First-principles data

MnCo2Ni (No. 25) by DFT-PBE -> calculated bandgap 0.0 eV
IrCo2NiCu4 (No. 123) by DFT-PBEsol -> formation energy from the elements 0.2 eV per atom
WReS3Se, 2D sheet, uniaxial ΔL/L0 = +1.5% along the in-plane direction orthogonal to a shortest lattice vector by rev-vdW-DF2 -> density of states within about 0.2 eV of the Fermi energy 0.506 states/eV per atom
PtAgCu2 (P2/m), -1% biaxial strain in the (001) plane by DFT-PBE -> calculated bandgap 0.0 eV
stannite CuZn2InSe4, at p = 2 GPa by DFT-HSE06 -> calculated bandgap 1.4 eV
GeSi2C3 (No. 186), -0.8% biaxial strain parallel to (11-20) by DFT-PBE -> unit-cell parameter a 3.131 angstrom, c lattice constant 15.33 angstrom, density 4.184 g cm⁻³, avg. NN distance rNN 1.895 angstrom, smallest first-neighbour distance of silicon 1.872 angstrom, maximum first-shell bond length around silicon 1.915 angstrom
Tl2O, 2D sheet by DFT-PBEsol -> average in-plane Young's modulus Y2D 30.68 N/m
Al4WC5 (No. 166) by MACE-MPA-0 (machine-learned potential) (remark: without LO-TO splitting) -> highest phonon wavenumber at q = 0 (without LO–TO splitting) 574 cm-1
TiNb (No. 59) by DFT-PBEsol -> average volume per atom 17 Å³/atom
WGe2 (No. 180) by DFT-r2SCAN -> incompressibility 188 GPa
Na3LiZn2S4 (No. 44), at p = 5 GPa by DFT-PBEsol -> conduction-band effective mass 0.24 m0
ordered Ge0.25Si0.75 (No. 115) by rSCAN -> average volume per atom 21 Å³/atom
Au (No. 225) by DFT (LDA) -> incompressibility 194 GPa; vs expt.: bulk modulus 180 GPa (fcc)
brownmillerite Sr2In2O5 (Ima2), -0.8% uniaxial strain along [100] by TPSS -> calculated bandgap 1.2 eV
HfTa2Si6 (No. 21), +0.8% biaxial strain parallel to (010) by PET-OMat-S (machine-learned potential) -> strain energy per atom 2.331 meV per atom, mean biaxial stress (tension positive) 3.035 GPa
Ca3GeS (No. 74), -1.5% [010] uniaxial strain by DFT-PBEsol -> calculated lowest direct bandgap 0.591 eV
ordered CdS0.5Se0.5 (No. 115), -3% biaxial strain parallel to (001) by DFT-PBEsol (remark: without LO-TO splitting) -> highest phonon wavenumber at q = 0 (without LO–TO splitting) 264 cm-1
Ga4PN2Sb (No. 121) by DFT-PBEsol -> density 5.621 g cm⁻³, avg. NN distance rNN 2.153 angstrom, unit-cell parameter a 5.125 angstrom, c lattice constant 10.34 angstrom, mean N-site bond distance (CN = 4) 2.064 angstrom
HgGeN2 (P3m1), on the lattice of CdGeN2 by DFT-PBEsol -> density of states within about 0.2 eV of the Fermi energy 0.144 states/eV per atom
MgIn3 (No. 221) by DFT-r2SCAN -> average volume per atom 24 Å³/atom
ordered WS0.5Se1.5 (No. 31) by PBE+D3(BJ) (remark: doubtful) -> conduction-band effective mass 0.46 m0
In2GaAlAs4 (No. 160), -1.5% [0001] uniaxial strain by DFT (LDA) -> average volume per atom 25 Å³/atom
ZnTe (F-43m) by DFT-PBE -> calculated lowest direct bandgap 1.058 eV; vs expt.: band gap 2.26 eV (298 K)
SrN2 (No. 139) by RPBE -> density of states within about 0.2 eV of the Fermi energy 0.572 states/eV per atom, avg. Fermi velocity vF 4.640 10⁵ m/s
matlockite (PbFCl) (P4/nmm), at 6 GPa by DFT-PBEsol -> calculated bandgap 3.3 eV; vs expt.: PbFCl (P4/nmm) at ambient pressure: band gap 5.2 eV (single crystal, reflection spectroscopy)
γ-TiAl (No. 123) by DFT-PBEsol -> second-order elastic constant C13 91.48 GPa, second-order elastic constant C33 176.9 GPa, second-order elastic constant C44 121.0 GPa, direction-averaged Drude plasma frequency 4.918 eV, intraband plasma energy for polarisation parallel to the basal plane 5.094 eV, intraband plasma energy for polarisation parallel to the c axis 4.546 eV
MoCrSb4 (No. 3), -3% biaxial strain parallel to (010) by DFT-PBE -> average volume per atom 23 Å³/atom
cubic ZrO2 by GW (G₀W₀@PBE) -> calculated bandgap 4.8 eV; vs expt.: band gap 5.8 eV (cubic fluorite, indirect)
Ba4Zr3SnO12 (No. 123) by DFT-r2SCAN -> average volume per atom 15 Å³/atom
B20 NiSi (No. 198) by DFT-PBE -> density 6.227 g cm⁻³, avg. NN distance rNN 2.370 angstrom, unit-cell parameter a 4.524 angstrom, mean Ni-site bond distance (CN = 13) 2.591 angstrom; vs expt.: NiSi (Pnma): density 5.92 g/cm³
RuCo5 (No. 164) by DFT-PBE -> density of states within about 0.4 eV of the Fermi energy 1.058 states/eV per atom, spin polarisation near the Fermi level -44.66 %, largest local spin magnetic moment μ_spin 1.670 μB
GdGaAl4 (No. 182) by PBE+U -> largest local spin magnetic moment μ_spin 6.960 μB